Calculated properties

Crystal & Symmetry & Theory & Result & measured \\
\hline
cubic SrSnO$_{3}$ & - & LDA & VRH shear modulus G 101.3 GPa; E$_{VRH}$ 254.4 GPa; elastic modulus C$_{11}$ 335.8 GPa; elastic modulus C$_{12}$ 92.37 GPa; elastic modulus C$_{44}$ 89.62 GPa & - \\
orthorhombic TiTa$_{2}$NbO$_{8}$ & Cmmm & PET-OMat-S (machine-learned potential) & VRH shear modulus G 87.91 GPa; E$_{VRH}$ 231.0 GPa; Voigt-Reuss-Hill Poisson ratio ν$_{VRH}$ 0.314; longitudinal acoustic velocity (polycrystalline average) 6.627 km s⁻¹; polycrystalline transverse sound velocity 3.454 km s⁻¹; elastic Debye temperature θ$_{D}$ 504.8 K & - \\
tetragonal HfSnSi$_{2}$O$_{8}$ & I$\bar{4}$m2 & MACE-MPA-0 (machine-learned potential) & VRH shear modulus G 90.91 GPa; E$_{VRH}$ 237.6 GPa; elastic modulus C$_{11}$ 361.5 GPa; elastic modulus C$_{12}$ 69.31 GPa; elastic modulus C$_{13}$ 143.5 GPa; elastic modulus C$_{33}$ 444.5 GPa & - \\
trigonal GaAl$_{2}$N$_{3}$ & P3m1 & PET-MAD-S 1.6 (machine-learned potential) & VRH shear modulus G 124.5 GPa; E$_{VRH}$ 307.9 GPa; elastic modulus C$_{11}$ 399.5 GPa; elastic modulus C$_{12}$ 109.9 GPa; elastic modulus C$_{13}$ 73.62 GPa; elastic modulus C$_{33}$ 437.7 GPa & - \\
orthorhombic GaB$_{3}$N$_{2}$P$_{2}$ & Amm2 & PET-MAD-S 1.6 (machine-learned potential) & VRH shear modulus G 72.78 GPa; E$_{VRH}$ 191.1 GPa & - \\
monoclinic ZrTa$_{2}$Ge$_{2}$Si$_{4}$ & C2 & MACE-MPA-0 (machine-learned potential) & VRH shear modulus G 116.4 GPa; E$_{VRH}$ 289.9 GPa; Voigt-Reuss-Hill Poisson ratio ν$_{VRH}$ 0.245; longitudinal acoustic velocity (polycrystalline average) 6.388 km s⁻¹; polycrystalline transverse sound velocity 3.713 km s⁻¹; elastic Debye temperature θ$_{D}$ 491.6 K & - \\
monoclinic La$_{2}$YLuO$_{6}$ & P2$_{1}$/c & MACE-MPA-0 (machine-learned potential) & VRH shear modulus G 63.74 GPa; E$_{VRH}$ 165.8 GPa & - \\
monoclinic MnFe$_{2}$CoNi$_{8}$ & C2/m & SevenNet-0 (machine-learned potential) & VRH shear modulus G 57.14 GPa; E$_{VRH}$ 154.6 GPa & - \\
monoclinic InAl$_{2}$AsBi$_{2}$ & Cm & PET-MAD-S 1.6 (machine-learned potential) & VRH shear modulus G 26.05 GPa; E$_{VRH}$ 66.11 GPa; Voigt-Reuss-Hill Poisson ratio ν$_{VRH}$ 0.269; longitudinal acoustic velocity (polycrystalline average) 3.710 km s⁻¹; polycrystalline transverse sound velocity 2.087 km s⁻¹; elastic Debye temperature θ$_{D}$ 221.0 K & - \\
hexagonal Ti$_{2}$Mo$_{2}$C$_{3}$Si & P6$_{3}$/mmc & SevenNet-0 (machine-learned potential) & VRH shear modulus G 54.00 GPa; E$_{VRH}$ 149.8 GPa; elastic modulus C$_{11}$ 262.7 GPa; elastic modulus C$_{12}$ 192.8 GPa; elastic modulus C$_{13}$ 191.2 GPa; elastic modulus C$_{33}$ 325.2 GPa & - \\
monoclinic ordered Mg$_{0.375}$Cd$_{0.5}$Hg$_{0.125}$S & Pm & MACE-MPA-0 (machine-learned potential) & VRH shear modulus G 15.03 GPa; E$_{VRH}$ 41.04 GPa; Voigt-Reuss-Hill Poisson ratio ν$_{VRH}$ 0.365; longitudinal acoustic velocity (polycrystalline average) 4.189 km s⁻¹; polycrystalline transverse sound velocity 1.931 km s⁻¹; elastic Debye temperature θ$_{D}$ 220.8 K & - \\
cubic Fe & Fm$\bar{3}$m & SevenNet-0 (machine-learned potential) & VRH shear modulus G 53.96 GPa; E$_{VRH}$ 108.1 GPa; elastic modulus C$_{11}$ 48.51 GPa; elastic modulus C$_{12}$ 29.99 GPa; elastic modulus C$_{44}$ 138.6 GPa; Voigt-Reuss-Hill Poisson ratio ν$_{VRH}$ 0.002 & Fe (Im-3m): Poisson's ratio = 0.28 (welded); Fe (ferrite (bcc), Im-3m): Young's modulus = 211 GPa (293 K, dynamic technique); Fe (α, Im-3m): shear modulus = 82 GPa (293 K) \\
orthorhombic AgCuIn & Imma & MACE-MPA-0 (machine-learned potential) & VRH shear modulus G 20.79 GPa; E$_{VRH}$ 56.98 GPa & - \\
triclinic In$_{4}$Al$_{2}$B$_{2}$Sb$_{3}$As$_{5}$ & P1 & PET-OMAD-S+D3(BJ) (machine-learned potential) & VRH shear modulus G 27.73 GPa; E$_{VRH}$ 72.84 GPa; configurational energy (Amm2 ordering taken as zero) 20.43 meV per atom; Voigt-Reuss-Hill Poisson ratio ν$_{VRH}$ 0.314; empirical Vickers hardness estimate 4.187 GPa; longitudinal acoustic velocity (polycrystalline average) 4.298 km s⁻¹ & - \\
zinc-blende GaSb & F$\bar{4}$3m & PBE+rVV10L & VRH shear modulus G 28.09 GPa; E$_{VRH}$ 70.37 GPa; elastic modulus C$_{11}$ 73.77 GPa; elastic modulus C$_{12}$ 34.19 GPa; elastic modulus C$_{44}$ 35.52 GPa; Voigt-Reuss-Hill Poisson ratio ν$_{VRH}$ 0.253 & shear modulus = 34.2 GPa (isotropic average of measured elastic constants), Young's modulus = 76 GPa (cubic, 298 K), C11 = 89.7 GPa (302 K, ultrasonic pulse-echo), C12 = 40.3 GPa (at 298 K, from ultrasonic wave velocities), C44 = 43.22 GPa (zinc blende, single crystal, 296 K, ultrasound), Poisson's ratio = 0.31 (zincblende) \\
trigonal Cd$_{3}$Hg$_{3}$SSe$_{5}$ & P3m1 & MACE-MPA-0+D3(BJ) (machine-learned potential) & VRH shear modulus G 10.57 GPa; E$_{VRH}$ 29.43 GPa; elastic modulus C$_{11}$ 58.85 GPa; elastic modulus C$_{12}$ 41.21 GPa; elastic modulus C$_{13}$ 33.65 GPa; elastic modulus C$_{33}$ 76.54 GPa & - \\